First-principles data

Calculations on SrMo2O7 [P21/c] with r2SCAN yield a r2SCAN electronic dielectric constant of 3.30.

Calculations on rhombohedral SbAsTe3 [#160] with r²SCAN+rVV10 yield a magnetic moment of 0.00 μB/atom.

Calculations on cubic iron monoaluminide [#198] with revTPSS yield a heat of formation of -0.18 eV atom⁻¹. In the lab, FeAl (Pm-3m) shows a formation enthalpy of -50 kJ/mol (thermochemical measurement).

With r2SCAN, we obtain for TiV4WSi2 [P-4m2] a heat of formation of -0.43 eV atom⁻¹.

Calculations on NF3 [R3c] with rev-vdW-DF2 yield a calculated band gap Eg of 6.25 eV.

With r2SCAN, we obtain for rhombohedral ZnIn3AsSe4 [#160] a heat of formation of -0.67 eV atom⁻¹.

Calculations on trigonal Li2MgHfNb2W3O18 [#143] with r2SCAN yield an optical dielectric constant of 4.89, a min ω_opt(Γ) of 67 cm⁻¹, a maximum phonon frequency ω_max at Γ (with NAC) of 985 cm⁻¹ and a mean infrared-active phonon frequency of 163 cm⁻¹.

Calculations on CuPS [P31] with r²SCAN+rVV10 yield a heat of formation of -0.28 eV atom⁻¹.

With r2SCAN, we obtain for tetragonal BaPd4Sb4 [#87] a maximum phonon frequency ω_max at the Gamma point (no NAC) of 173 cm⁻¹, a lowest optical phonon frequency of 53 cm⁻¹ and a frequency of Ba vibrating in phase with its periodic images of 84 cm⁻¹.

Calculations on monoclinic Ga2Nb4O13 [#12] with HSE06 yield a calculated band gap Eg of 4.15 eV.

With r2SCAN, we obtain for orthorhombic yttrium tungstate [#32] a r2SCAN electronic dielectric constant of 3.10.

Calculations on ScTa3O6 [P6322] with r2SCAN yield a bulk modulus K of 182 GPa.

Calculations on orthorhombic Sn4O2IBrF2 [#53] (gap: HSE06, wavelength: 248, period: 100, width: 30, height: 150) with Meep, on r²SCAN with the gap of HSE06 yield a wire-grid polarisation extinction ratio for 248 nm light of 48.8 dB and a 248 nm transmittance as a wire-grid polarizer of 39 %.

With r2SCAN, we obtain for tetragonal Nd2Zn5Ge3 [#99] a r2SCAN logarithmically averaged phonon energy ħω_log of 11.1 meV, a London magnetic penetration depth of the defect-free crystal from r2SCAN of 64 nm, a clean-limit coherence length (r2SCAN) of 187 nm, a spread of SC gap Δ(k) over the FS, r2SCAN of 49 % and a λ⟨ω²⟩ (r2SCAN) of 125 meV².

Calculations on hexagonal ordered Sn0.5Ge0.5Te [#186] with r²SCAN's bands fitted to HSE06's (with spin-orbit coupling) yield an energy gap Eg of the band structure used, at the HSE06+SOC level of 0.38 eV.

With AMSET (r²SCAN's bands fitted to HSE06's, with spin-orbit coupling), we obtain for orthorhombic Be2AsN3 [#44] (temperature: 300, bands: hse06, carriers: holes, doping: 19) a Fröhlich scattering rate for holes in the pristine material at 300 K of 6.7 per ps and an AMSET thermopower at 300 K for 10¹⁹ cm⁻³ hole doping of 411 μV K⁻¹.

With HSE06, on the structure from r²SCANh, of the electrons alone, at long wavelengths, we obtain for 3C-carborundum [#216] a refractive index n (HSE06) of 2.524 and a Δn (HSE06) of 0.000. In the lab, it shows a refractive index of 2.55 (3C, 300 K, infrared). In the lab, SiC (moissanite, P63mc) shows a size of the birefringence of 0.043 (synthetic).

Calculations on rocksalt lanthanum mononitride with r²SCAN+rVV10 yield a mean atomic volume of 18.5 Å³/atom. In experiments on it, the volume is 18.30 Å³/atom (diffraction).

With r²SCAN+rVV10, we obtain for ScHfIrPtSb2 [R3m] a ρ of 11.32 g cm⁻³, an energy relative to competing phases of 7 meV atom⁻¹ and an atomization energy per atom of 6.19 eV atom⁻¹.

With r²SCAN+rVV10, we obtain for orthorhombic ordered MgTe0.75S0.25 [#25] a ρ of 3.51 g cm⁻³, an energy relative to competing phases of 44 meV atom⁻¹ and an atomization energy per atom of 3.38 eV atom⁻¹.

Calculations on orthorhombic Sr3Hf2O7 [#36] with HSE06 yield a calculated band gap Eg of 5.84 eV.

With r²SCAN+rVV10, we obtain for rhombohedral BaGa2Si2As2 [#166] a modulus of rigidity of 47 GPa and a Young's modulus E of 115 GPa.

Calculations on monoclinic Sc14TiS18 [#12] with r2SCAN yield a maximum local magnetic moment of 1.11 μ_B, a Js of 0.00 T, a Fermi-level spin polarization magnitude of 0.00 % and an energy of the lowest non-ferromagnetic order relative to the ferromagnetic state of -10 meV per magnetic atom.

With r²SCAN's bands fitted to HSE06's (with spin-orbit coupling), we obtain for rhombohedral ordered Sn0.2Ge0.8Te [#160] (temperature: 600, bands: hse06, carriers: holes, doping: 19) an energy gap Eg of the band structure used, at the HSE06+SOC level of 0.44 eV.

Calculations on monoclinic Pt3SnO8 [#10] with r2SCAN yield a modulus of rigidity of 62 GPa and a Young's modulus E of 159 GPa.

Calculations on monoclinic BeAlSiO3N [#11] with r2SCAN yield a calculated Eg (direct) of 5.68 eV.

With r2SCAN, we obtain for Dy3NiAl3Ge2 [P-62m] (remark: 4f levels left out) a calculated band gap Eg of 0.00 eV.

With isotropic Eliashberg theory in r²SCAN, we obtain for Ta2B2C [R-3m] an isotropic Eliashberg Tc (r2SCAN) of 6.1 K.

Calculations on the (010) surface of BeGeN2 [Pmc21] with r2SCAN (remark: may be polar) yield a surface energy γ of 2.34 J/m^2.

Calculations on tetragonal Sc3CoGa2Al9 [#123] (spin-orbit: if heavy) with phonons alone in r²SCAN, at 300 K yield a ρph(300 K) from r2SCAN with any SOC correction of 14.35 uOhm cm and a r2SCAN electron mean free path at 300 K, including any spin-orbit correction of 13.5 nm.

With Meep, on r²SCAN with the gap of HSE06, we obtain for tetragonal BaBi3O4SeBr [#129] a polarization contrast ratio of the wire grid at a wavelength of 248 nm of 45.3 dB and an optical transmittance of the wire grid at a wavelength of 248 nm of 38 %.

With r2SCAN, we obtain for aluminium nitride a ρ of 3.28 g cm⁻³, an energy relative to competing phases of -1634 meV atom⁻¹ and an atomization energy per atom of 5.83 eV atom⁻¹. In the lab, AlN (P63mc) shows a density of 3.26 g/cm³ (wurtzite, 300 K) and a cohesive energy of 5.835 eV per atom (wurtzite).